DFT results

Compound; Space group; Theory; Volume [Å³ per atom]; expt.
PdBi; Cmcm, orthorhombic; r²SCAN; 21.5; PdBi (P63/mmc): volume 22.04 Å³/atom (diffraction)
AlSi2O4(PO4); P1, triclinic; r²SCAN; 14.2; -
CaLaO(BO3); R3; r²SCAN; 13.8; -
ThPb3; Pm-3m, cubic; r²SCAN; 29.3; volume 28.68 Å³/atom (diffraction)
ZrBeB; P-6m2, hexagonal; r²SCAN; 11.8; -
ScRuSb; Pnma, orthorhombic; GGA-PBE; 19.4; -
PbSnS2; R-3m, rhombohedral; r2SCAN+rVV10; 25.2; -
NaScTe2; R-3m, rhombohedral; r2SCAN+rVV10; 28.4; -